Simulation summary

At the rev-vdW-DF2 level, HfSe$_2$ (No. 166) (pressurized to 0.5 GPa) (remark: without LO-TO splitting) shows a highest phonon wavenumber at q = 0 (without LO–TO splitting) of 215 cm^-1.
At the rVV10 level, NOF (No. 19) (pressurized to 4.5 GPa) (remark: doubtful: the cells may differ in a second way, such as a distortion that only some of them made, so their differences needn't come from the stated change; without LO-TO splitting) shows a highest phonon wavenumber at q = 0 (without LO–TO splitting) of 2055 cm^-1.
According to MACE-MPA-0 (machine-learned potential), CuAg2In (I4/mmm) (remark: without LO-TO splitting) has a highest phonon wavenumber at q = 0 (without LO–TO splitting) of 154 cm^-1.
At the DFT (r2SCAN) level, ordered Cd$_{0.25}$Zn$_{0.75}$S$_{0.5}$Te$_{0.5}$ (No. 160) (remark: without LO-TO splitting) shows a highest phonon wavenumber at q = 0 (without LO–TO splitting) of 327 cm^-1.
At the DFT (PBEsol) level, Ta$_2$ZrMoP$_4$ (No. 156) (remark: without LO-TO splitting) shows a highest phonon wavenumber at q = 0 (without LO–TO splitting) of 413 cm^-1.
According to DFT (r2SCAN), CdGePSb (No. 24) (remark: without LO-TO splitting) has a highest phonon wavenumber at q = 0 (without LO–TO splitting) of 330 cm^-1.
At the PET-OMAD-S (machine-learned potential) level, ordered K$_{0.5}$Rb$_{0.5}$MgAs (No. 99) (remark: without LO-TO splitting) shows a highest phonon wavenumber at q = 0 (without LO–TO splitting) of 288 cm^-1.
According to MACE-MPA-0 (machine-learned potential), K$_2$NaBi (No. 194) (remark: without LO-TO splitting) has a highest phonon wavenumber at q = 0 (without LO–TO splitting) of 135 cm^-1.
According to DFT (PBEsol), Al$_2$SSe$_2$ (No. 9) (remark: without LO-TO splitting) has a highest phonon wavenumber at q = 0 (without LO–TO splitting) of 482 cm^-1.
At the PET-OMat-S (machine-learned potential) level, TaNbSi2C4 (P3m1) (remark: without LO-TO splitting) shows a highest phonon wavenumber at q = 0 (without LO–TO splitting) of 724 cm^-1.
At the DFT (r2SCAN) level, Lu$_2$O$_3$ (No. 164) (pressurized to 8 GPa) (remark: without LO-TO splitting) shows a highest phonon wavenumber at q = 0 (without LO–TO splitting) of 566 cm^-1. In experiments on Lu2O3 (Ia-3) at ambient pressure, the highest zone-centre phonon is 612 cm⁻¹ (Raman).
According to PET-OMAD-S (machine-learned potential), ordered CuIn$_{0.5}$Ga$_{0.5}$S$_2$ (No. 82) (-0.75% axial strain in the [110] direction) (remark: without LO-TO splitting) has a highest phonon wavenumber at q = 0 (without LO–TO splitting) of 336 cm^-1.
At the DFT (PBEsol) level, Be$_3$ZnSe$_4$ (No. 215) (pressurized to 4 GPa) (remark: without LO-TO splitting) shows a highest phonon wavenumber at q = 0 (without LO–TO splitting) of 585 cm^-1.
According to DFT (PBEsol), TiW$_2$Ru$_5$Al$_2$ (No. 123) (remark: without LO-TO splitting) has a highest phonon wavenumber at q = 0 (without LO–TO splitting) of 365 cm^-1.
According to DFT (r2SCAN), Ca$_3$CoC$_4$ (No. 12) (biaxially strained by +1% in the (100) plane) (remark: without LO-TO splitting) has a highest phonon wavenumber at q = 0 (without LO–TO splitting) of 1642 cm^-1.
At the r2SCAN+D3(BJ)-ATM level, K$_2$SnCl$_2$I$_4$ (No. 12) (remark: without LO-TO splitting) shows a highest phonon wavenumber at q = 0 (without LO–TO splitting) of 272 cm^-1.